First-principles data

MACE-MPA-0 (machine-learned potential) run on ordered Cd₀.₅Zn₀.₅Te (space group R3m), -1.5% biaxial strain in the (0001) plane finished: cell volume per atom = 32.6 Å³ per atom
HSE06 hybrid DFT run on w-BN (space group P63mc) finished: theoretical smallest direct gap = 9.899 eV [experimental value: BN (hexagonal (layered), P63/mmc): smallest direct gap = 6.42 eV (film, 300 K, photocurrent excitation spectroscopy)]
GGA-PBEsol run on Ge2S3Se, sheet (remark: doubtful: the gap is so narrow that the bands may be crossed or inverted) finished: theoretical bandgap energy = 0.13 eV
GGA-PBE run on RhCo4Ni2 (space group R3m), +3% biaxial strain in the (0001) plane finished: N(E) within ~0.2 eV of EF = 1.310 states/eV per atom, spin polarization near the Fermi level = -67.56 %, maximum spin magnetic moment on a single atom = 1.902 μ_B, strain energy per atom = 26.69 meV atom⁻¹, average in-plane normal stress (+ tensile, − compressive) = 11.36 GPa
MACE-MPA-0 (machine-learned potential) run on zinc-blende CuCl (space group F-43m), -2% uniaxial strain along [001] finished: strain energy per atom = 0.401 meV atom⁻¹, σ_uniaxial (tensile > 0) = -0.312 GPa
GGA-PBE run on L12 TaCo₃ finished: cell volume per atom = 12.0 Å³ per atom [experimental value: volume = 12.36 Å³/atom (diffraction)]
DFT-LDA run on B₆NSb₅ (space group P3m1) finished: cell volume per atom = 15.9 Å³ per atom
GGA-PBE run on PbCuTe2 (space group P4/mmm) (remark: doubtful) finished: N(E) within ~0.2 eV of EF = 0.626 states/eV per atom, mean Fermi velocity ⟨vF⟩ = 5.237 10⁵ m/s
HSE06 hybrid DFT run on 1T-TiS₂, +2% biaxial strain in the (0001) plane finished: theoretical bandgap energy = 0.68 eV [experimental value: unstrained TiS2 (C6, P-3m1): optical gap = 0.7 eV (298 K, Ti1+xS2, x near 0)]
optB88-vdW run on ordered ZnSe₀.₅Te₀.₅ (space group Cm) (remark: doubtful: it includes the strain energy of another functional's geometry) finished: total-energy difference E − E(ordered P3m1) = -5.047 meV atom⁻¹
GGA-PBEsol run on WC-type MoP, +1.2% biaxial strain in the (0001) plane finished: lattice parameter a = 3.246 Å, unit-cell parameter c = 3.151 Å, mass per unit volume = 7.329 g/cm^3, mean nearest-neighbour distance = 2.448 Å, shortest Mo–X distance (X in the first shell) = 2.448 Å, maximum first-shell Mo–neighbour separation r_max = 2.448 Å [experimental value: unstrained MoP (hP2, P-6m2): a = 3.23 Å; unstrained MoP (hexagonal, P-6m2): density = 7.34 g/cm³ (298 K)]
GGA-PBEsol run on Hg₃SeTe₂ (space group P3m1), -3.6% uniaxial strain along [0001], other dimensions held finished: mean nearest-neighbour distance = 2.709 Å, shortest Te–X distance (X in the first shell) = 2.762 Å, maximum first-shell Te–neighbour separation r_max = 2.786 Å